CrPt6Au [P4/mmm], Zn substituting for Pt (next to 4 Au and 8 Pt), 1 in 24 | DFT-PBEsol | density of states within about 0.4 eV of the Fermi level: 1.015 states/eV per atom | spin polarisation near the Fermi level: 31.34 % | net spin moment of the cell: 7.854 μB | largest spin moment on one atom: 2.181 μB
HfNbN2 [Pbcm], (100) surface, 12.2 Å film | DFT-r2SCAN | mean distance to the nearest neighbour: 2.175 Å | distance between the film's outermost nuclei: 10.60 Å | shortest distance between two atoms: 2.059 Å
intermetallic CaIrGaAl [C2/m], (0 0 1)-oriented surface, film 21.3 angstroms in thickness | OFR2 | calculated band gap: 0.00 eV
Y2AuZn [Fm-3m], (110) surface, 5.0 Å film | DFT-r2SCAN | density of states within about 0.2 eV of the Fermi level: 0.996 states/eV per atom
titanium tantalum germanide (TiTa$_{2}$Ge$_{2}$) [P4/mbm], (1 0 0)-oriented surface, film 6.7 angstroms in thickness | PET-MAD-S 1.6 (machine-learned potential) | surface energy: 2.45 J/m²
cesium lithium molybdenum oxide (CsLiMoO$_{4}$) [P6$_{3}$] | rSCAN | calculated band gap: 5.15 eV; vs lab value: CsLiMoO4 (F-43m): optical gap 4.2 eV (single crystal, optical absorption edge)
hexagonal Pt$_{3}$U | mBEEF | magnetic moment: 0.41 μB per atom
cubic perovskite MoBaO$_{3}$ [Pm-3m], potassium replacing barium, 12.5% K-doped | DFT-r2SCAN | lattice constant a: 4.024 Å | mean distance from the doped site to its 12 nearest neighbours: 2.849 Å | change in volume per atom: -1.069 %
In8GaSi [P1] | DFT-HSE06 | formation energy: 0.12 eV per atom
intermetallic HfPtNi$_{4}$ [F-43m], gold replacing platinum, sublattice concentration 1/4 | BEEF-vdW | substitution energy: 0.48 eV
NiAlSn [F-43m], neutral Sn-on-Ni antisite, 24-atom cell, from the pure elements | PET-OMat-S (machine-learned potential) | formation energy: 2.82 eV
Si$_{3}$Ge$_{2}$Sn [I-4m2], (1 0 0)-oriented surface, H-terminated 6.0 Å slab | DFT-r2SCAN | electron affinity: 3.38 eV
Bi$_{2}$Sb$_{4}$S$_{3}$Te$_{6}$ [Cm], 2D form, 1-layer-thick film | HISS (remark: doubtful) | ionization energy: 5.51 eV
Sr$_{6}$Sb$_{3}$O$_{2}$ [I4/mmm], (1 0 1)-oriented surface, film 9.7 angstroms in thickness | AM05 (remark: doubtful: it includes the strain energy of another functional's geometry) | surface energy: 0.57 J/m²
vanadium rhodium carbide (V$_{2}$RhC) [P6$_{3}$/mmc] | r2SCAN-L | density of states within about 0.4 eV of the Fermi level: 0.773 states/eV per atom
molybdenum carbide (Mo$_{2}$C) [P-31m], silver replacing molybdenum, sublattice concentration 1/18 | DFT-PBEsol | density of states within about 0.4 eV of the Fermi level: 0.581 states/eV per atom
Co2Pd2Ni3 [R3m] | DFT-r2SCAN | density of states within about 0.4 eV of the Fermi level: 1.045 states/eV per atom | spin polarisation near the Fermi level: -69.34 % | largest spin moment on one atom: 2.096 μB
ordered GaTe$_{0.375}$S$_{0.625}$ [P1], phosphorus replacing sulfur (site 4 of 5), sublattice concentration 1/10 | vdW-DF (remark: doubtful) | net spin moment of the cell: 0.238 μB | largest spin moment on one atom: 0.052 μB
Au3Ag7Ga [P3], Ni substituting for Ag (next to 7 Ag, 2 Au and 2 Ga), 1 in 21 | DFT-HSE06 | substitution energy: 0.51 eV
intermetallic Sc$_{6}$Ru$_{5}$Ag [Immm], (0 0 1)-oriented surface, film 6.7 angstroms in thickness | DFT-r2SCAN | mean distance to the nearest neighbour: 2.750 Å | distance between the film's outermost nuclei: 4.709 Å | shortest distance between two atoms: 2.692 Å
intermetallic Rh$_{2}$AgSn$_{2}$ [P4/mbm] | BEEF-vdW (remark: doubtful: it includes the strain energy of another functional's geometry) | formation energy: -0.29 eV per atom
intermetallic FePt$_{3}$ [P4/mmm], cobalt replacing platinum (site 2 of 2), sublattice concentration 1/24 | PBEsol+DMFT | largest lasting moment of a d shell in the paramagnet: 2.904 μB | largest instantaneous moment of a d shell: 3.044 μB
GeSbTe$_{3}$ [R-3], 2D form, 2 monolayers | HISS | calculated band gap: 1.07 eV
intermetallic CaYLi$_{2}$Pb$_{2}$ [C2/m] | DFT-HSE06 | density of states within about 0.4 eV of the Fermi level: 0.339 states/eV per atom